When O7Sn2Yb2 pyrochlore is calculated with DFT (r2SCAN), the average volume per atom is 12.5 Å³/atom.
When GaMo4Se8 in F-43m is calculated with DFT (r2SCAN), the average volume per atom is 20.7 Å³/atom. In the lab, GaMo4Se8 (F-43m) shows a volume of 20.20 Å³/atom (65 K, diffraction).
When Cr2Ge3O12Sr3 in Ia-3d is calculated with r²SCAN+U, the average volume per atom is 12.4 Å³/atom.
We ran DFT (r2SCAN) on Ga2S4Sr in Cccm and found that its average volume per atom is 23.9 Å³/atom.
When Ba2F8Sn in C2/m is calculated with DFT (r2SCAN), the average volume per atom is 18.4 Å³/atom.
We ran DFT (r2SCAN) on Mg2AlCr3S8 in R-3m and found that its average volume per atom is 18.8 Å³/atom.
When BaCrO8P2 in C2/m is calculated with r²SCAN+U, the average volume per atom is 13.2 Å³/atom.
When malayaite (CaO5SiSn) is calculated with DFT (r2SCAN), the average volume per atom is 12.2 Å³/atom. In the lab, CaO5SiSn (C2/c) shows a volume of 12.13 Å³/atom (300 K, diffraction).